{"compound": "W₃MoS₆Te₂", "space_group": "Pm", "method": "PBE+D3(BJ)", "formation enthalpy [eV atom⁻¹]": -0.72}
{"compound": "tin zinc sulfide (SnZnS₂)", "space_group": "I4/mcm", "system": "in the SnZnSe₂ lattice", "method": "r²SCAN", "near-Fermi-level density of states (DOS, window half-width ≈ 0.4 eV) [states/eV per atom]": 0.502}
{"compound": "MgYGa", "space_group": "P-62m", "method": "PBEsol", "formation enthalpy [eV atom⁻¹]": -0.54}
{"compound": "GaAlAs2", "space_group": "F-43m", "method": "PBE0", "calculated band gap E_g [eV]": 2.40}
{"compound": "tetradymite-type Sb₂SeTe₂", "system": "[112̄0], [0001] shear strain component = +1.5%", "method": "SevenNet-l3i5+D3(BJ) (machine-learned potential)", "energy relative to the unstrained structure [meV atom⁻¹]": 0.478, "τ [GPa]": 0.345}
{"compound": "Ga₂TeSe", "space_group": "P3̄m1", "method": "PBE+D3(BJ)", "remark": "doubtful: the gap is so narrow that the bands may be inverted", "conduction-band effective mass [mₑ]": 0.07}
{"compound": "orthorhombic zinc silicon nitride", "system": "pressurized to 5 GPa", "method": "PBE", "remark": "doubtful: it includes the strain energy of another functional's geometry", "enthalpy relative to the R3m phase [meV atom⁻¹]": -317.1}
{"compound": "strontium aluminum tin oxide (SrAl₂SnO₆)", "space_group": "P4/mmm", "method": "PBEsol", "formation enthalpy [eV atom⁻¹]": -2.36}
{"compound": "GeIn₃SbSe₇", "space_group": "P3m1", "system": "(0001) in-plane biaxial strain of -1.5%", "method": "rVV10", "V/N [Å³ per atom]": 26.1}
{"compound": "manganese tin arsenide (Mn₃SnAs)", "space_group": "R3̄m", "method": "LDA", "remark": "not the ground state", "near-Fermi-level density of states (DOS, window half-width ≈ 0.4 eV) [states/eV per atom]": 0.934, "maximum local spin moment [μ_B]": 2.559}
{"compound": "zinc-blende AlP", "space_group": "F-43m", "system": "-1% biaxial strain in the (110) plane", "method": "PET-OMat-S (machine-learned potential)", "energy relative to the unstrained structure [meV atom⁻¹]": 2.180, "avg. in-plane stress (+ = tension) [GPa]": -1.706}
{"compound": "barium cadmium phosphide (BaCd₂P₂)", "space_group": "P3̄m1", "system": "pressurized to 6 GPa", "method": "r²SCAN", "remark": "doubtful", "conduction-band effective mass [mₑ]": 0.18}
{"compound": "SiO₂ (silicon dioxide)", "space_group": "P6₂22", "system": "uniaxial strain ε = +2% along [0001]", "method": "r²SCAN", "unit-cell edge length a [Å]": 5.020, "lattice parameter c [Å]": 5.655, "D_calc [g/cm^3]": 2.425, "⟨d_NN⟩ [Å]": 1.611, "shortest O–neighbor distance in the first coordination shell [Å]": 1.611, "maximum first-shell O–neighbour separation r_max [Å]": 1.611, "experimental value": "unstrained SiO2 (high-quartz, P6222): a = 5.038, c = 5.46 Å; unstrained SiO2 (β-quartz, P6222): density 2.533 g/cm³"}
{"compound": "BaZnO₂ (barium zincate)", "space_group": "P3₁21", "system": "(0001) in-plane biaxial strain of +0.75%", "method": "PBE", "unit-cell edge length a [Å]": 6.014, "lattice parameter c [Å]": 6.775, "D_calc [g/cm^3]": 5.509, "⟨d_NN⟩ [Å]": 2.143, "shortest Zn–neighbor distance in the first coordination shell [Å]": 1.957, "maximum first-shell Zn–neighbour separation r_max [Å]": 2.067, "experimental value": "unstrained BaZnO2 (hexagonal, distorted low-quartz type, P3121): a = 5.927 Å"}
{"compound": "InGaAlAs3", "space_group": "Cm", "method": "LDA", "conduction-band effective mass [mₑ]": 0.03}
{"compound": "yttrium scandium indium nitride (YSc₂InN₄)", "space_group": "P2/m", "system": "uniaxial strain ε = -1% along [001]", "method": "PBE", "maximum first-shell In–neighbour separation r_max [Å]": 2.399, "mean transverse strain ε_trans [%]": 0.221}
{"compound": "Hf₂S₃Te", "space_group": "P3m1", "method": "PBE", "near-Fermi-level density of states (DOS, window half-width ≈ 0.2 eV) [states/eV per atom]": 0.375}
{"compound": "Hf4CN", "space_group": "I-4m2", "system": "-2.25% biaxial strain in the (001) plane, other dimensions held", "method": "PBE", "calculated band gap E_g [eV]": 0.00}
{"compound": "Li₂ZrN₂ (lithium zirconium nitride)", "space_group": "P3̄m1", "system": "uniaxial strain ε = +3% along [112̄0]", "method": "PBEsol", "wavenumber of the lowest-lying optical phonon at the Brillouin zone centre (negative if imaginary) [cm-1]": 176.6, "average electronic part of the relative permittivity": 7.715}
{"compound": "Mg₂SeS", "space_group": "P4̄m2", "method": "PBEsol", "calculated band gap E_g [eV]": 2.71}
{"compound": "alpha-lead monoxide", "system": "(001) in-plane biaxial strain of -1%", "method": "rev-vdW-DF2", "calculated minimum direct band gap [eV]": 2.168, "experimental value": "unstrained PbO (P4/nmm): smallest direct gap 2.84 eV (300 K, optical absorption)"}
{"compound": "InGa3Sb4", "space_group": "P-4m2", "method": "PBEsol", "remark": "doubtful: the k-mesh, or the interpolation on it, may be too coarse", "Voigt–Reuss–Hill shear modulus [GPa]": 21.25, "VRH-averaged elastic modulus E [GPa]": 55.70, "single-crystal elastic constant C11 [GPa]": 72.59, "single-crystal elastic constant C12 [GPa]": 37.82, "ν_VRH": 0.311, "Vickers hardness predicted by an empirical model [GPa]": 3.209}
{"compound": "Fe2Co4InSi", "space_group": "R-3m", "method": "PBE", "formation enthalpy [eV atom⁻¹]": -0.15}
{"compound": "Mn₆Hg₂CN", "space_group": "P4/mmm", "method": "TPSS", "calculated band gap E_g [eV]": 0.00}